Q: What does revTPSS give for 1T-CrTe2 in P-3m1?
A: The cell volume per atom is 25.2 Å³/atom.

Q: What does HSEsol give for pyrite-type RhSe2 in Pa-3, No. 205?
A: The cell volume per atom is 17.5 Å³/atom.
When it is measured, the volume is 17.84 Å³/atom (diffraction).

Task: estimate the rVV10 result for corundum-type Ta2Mg4O9 in P-3c1, No. 165.
Answer: cell volume per atom 11.1 Å³/atom
In the lab, it shows a volume of 10.82 Å³/atom (diffraction).

Task: estimate the BLYP result for D024 Pd3Zr.
Answer: cell volume per atom 17.2 Å³/atom
Experimentally, it has a volume of 15.74 Å³/atom (diffraction).

Q: What does PBE0 give for PbPt in P6_3/mmc, No. 194?
A: The cell volume per atom is 22.1 Å³/atom.
In experiments on PbPt (P63/mmc), the volume is 21.49 Å³/atom (diffraction).

Q: What does MS2 give for MoI2 in Cmce, No. 64?
A: The cell volume per atom is 38.0 Å³/atom.
Measurements on MoI2 (Cmce) find a volume of 34.64 Å³/atom (diffraction).

Task: estimate the BEEF-vdW result for WCl4 in C2/m.
Answer: cell volume per atom 26.2 Å³/atom

Task: estimate the PBEsol result for orthorhombic SiSe2 in Ibam.
Answer: cell volume per atom 28.6 Å³/atom
As measured, SiSe2 (Ibam) has a volume of 28.25 Å³/atom (diffraction).

Q: What does r2SCAN give for tetragonal SnO?
A: The cell volume per atom is 17.9 Å³/atom.
Measurements on it find a volume of 18.13 Å³/atom (296 K, diffraction).

Q: What does HSE06 give for α-BeCl2?
A: The cell volume per atom is 29.4 Å³/atom.
In experiments on BeCl2 (Ibam), the volume is 22.58 Å³/atom (diffraction).

Task: estimate the LDA result for GaCl3 in C2/m, No. 12.
Answer: cell volume per atom 26.3 Å³/atom
In the lab, GaCl3 (C2/m) shows a volume of 29.31 Å³/atom (diffraction).

Q: What does r2SCAN give for alpha-CuN3?
A: The cell volume per atom is 12.8 Å³/atom.

Task: estimate the r2SCAN result for Al4CaO7 in C2/c, No. 15.
Answer: cell volume per atom 12.4 Å³/atom
In experiments on Al4CaO7 (C2/c), the volume is 12.40 Å³/atom (diffraction).

Q: What does optB88-vdW give for PbAg7P3S12 in P2_1/c, No. 14?
A: The cell volume per atom is 21.9 Å³/atom.
When it is measured, the volume is 21.37 Å³/atom (293 K, diffraction).

Task: estimate the PET-MAD (a learned potential that was trained on r2SCAN), at its own relaxed structure and not DFT's result for rock-salt SrO in Fm-3m, No. 225.
Answer: cell volume per atom 17.2 Å³/atom
In the lab, it shows a volume of 14.99 Å³/atom (diffraction).

Task: estimate the r2SCANh result for MgCu2 in Fd-3m.
Answer: cell volume per atom 14.2 Å³/atom
In the lab, it shows a volume of 14.42 Å³/atom (diffraction).

Q: What does PBE give for CrPbO4 in P2_1/c, No. 14?
A: The cell volume per atom is 15.6 Å³/atom.
In the lab, it shows a volume of 14.62 Å³/atom (diffraction).

Task: estimate the r2SCAN result for chalcopyrite GaCuS2 in I-42d, No. 122.
Answer: cell volume per atom 18.6 Å³/atom
In the lab, it shows a volume of 18.72 Å³/atom (diffraction).

Q: What does r2SCAN+rVV10 give for filled skutterudite Fe4CeP12 in Im-3, No. 204?
A: The cell volume per atom is 13.7 Å³/atom.

Q: What does HSE06 give for ceria (CeO2) in Fm-3m?
A: The cell volume per atom is 13.1 Å³/atom.
Experimentally, it has a volume of 13.18 Å³/atom (298 K, diffraction).

Task: estimate the BLYP result for MnRu2Ge in Fm-3m, No. 225.
Answer: cell volume per atom 14.2 Å³/atom

Task: estimate the HSE06 result for Eu3Sb4S9 in Pnma, No. 62.
Answer: cell volume per atom 25.0 Å³/atom
Measurements on Eu3Sb4S9 (Pnma) find a volume of 24.77 Å³/atom (diffraction).

Task: estimate the BEEF-vdW result for Mg7Si4O16H2 in C2, No. 5.
Answer: cell volume per atom 9.7 Å³/atom
Experiment gives Mg7Si4O16H2 (Pmma) a volume of 9.28 Å³/atom (diffraction).

Q: What does HSE06 give for C15 Cr2Nb in Fd-3m, No. 227?
A: The cell volume per atom is 13.5 Å³/atom.
Experiment gives it a volume of 14.13 Å³/atom (diffraction).